Calculated properties

Formula & Symmetry & Case & measured & Functional & Remark & Result \\
\hline
Sc4HfN5 & C2/m & (101) surface & - & r²SCAN & - & WF 2.29 eV \\
inverse spinel MgGa$_{2}$O$_{4}$ & Imma, no. 74 & - & - & r2SCAN, from the elastic constants & - & compressional wave speed in the polycrystal 7.87 km/s; S-wave velocity V$_{S}$ of the polycrystalline aggregate 4.35 km/s; Debye characteristic temperature from elastic data 663 K \\
imiterite (Ag2HgS2) & P21/c & neutral Ag vacancy & - & r2SCAN+rVV10 & - & vacancy-induced change in total magnetic moment 0.00 μB \\
Ba$_{3}$Lu$_{2}$O$_{6}$ & I4/mmm, no. 139 & - & - & HSE06 with spin-orbit coupling where it matters, over all directions & - & electron effective mass m* 1.13 m_e \\
B2 LaTl & - & (221) face & - & r2SCAN+rVV10 & - & γ$_{surf}$ 0.99 J m⁻² \\
Fe$_{7}$Al$_{12}$ & P$\bar{1}$, no. 2 & - & - & r2SCAN, from the Fermi surface & - & average plasma frequency ω$_{p}$ 1.60 eV \\
CaMg$_{7}$Cd$_{8}$Te$_{4}$Se$_{12}$ & P1, no. 1 & (12$\bar{1}$) face & - & r²SCAN & - & γ$_{surf}$ 0.40 J m⁻² \\
Hf10In3Sb3 & P-62m & (0001) surface & - & RPBE & - & RPBE-calculated hydrogen adsorption energy ΔE_H* -1.34 eV \\
scheelite ZrGeO$_{4}$ & - & - & volume 10.41 Å³/atom (diffraction) & HSE06 & - & average volume per atom 10.4 Å³ per atom \\
chalcopyrite AgAlSe$_{2}$ & - & - & band gap 2.55 eV, band gap 2.7 eV (powder, diffuse reflectance), density 5.07 g/cm³ (chalcopyrite, X-ray) & HSE06 & - & calculated minimum direct band gap 2.30 eV; calculated band gap including spin-orbit coupling 2.25 eV; volumetric mass density 4.90 g/cm^3; energy above the lowest-energy combination of other phases -75 meV atom⁻¹ \\
Ba$_{3}$Bi$_{2}$O & Cmcm, no. 63 & - & - & r2SCAN+rVV10 & - & B$_{0}$ 33 GPa \\
ZrAg20Au15 & Pmm2 & dilute Zr solute & - & r²SCAN & with the Zr on Ag & enthalpy of solution of the dopant -0.76 eV; dopant solution enthalpy ΔH$_{sol}$ at the solid solubility limit 1.11 eV; impurity relaxation volume Ω$_{rel}$ 4.8 Å3; dopant–vacancy binding energy 0.13 eV \\
OsIn$_{32}$As$_{7}$P$_{24}$ & P2, no. 3 & - & - & r2SCAN+rVV10 & the magnetic order is undecided & max. atomic moment 0.85 μB; saturation magnetization 0.01 T; energy advantage of parallel spin alignment over the best alternative arrangement 0.0 meV per magnetic atom \\
NdMg$_{2}$Ag & Fm$\bar{3}$m, no. 225 & - & - & r²SCAN & - & ΔE$_{f}$ -0.11 eV atom⁻¹ \\
Zr3CTe & Cmcm & - & - & r2SCAN+rVV10 & - & modulus of elasticity in shear 74 GPa; modulus of elasticity in tension 189 GPa \\
Mg$_{2}$Rh & I4/mmm, no. 139 & (001) face & - & r²SCAN & - & WF 3.16 eV \\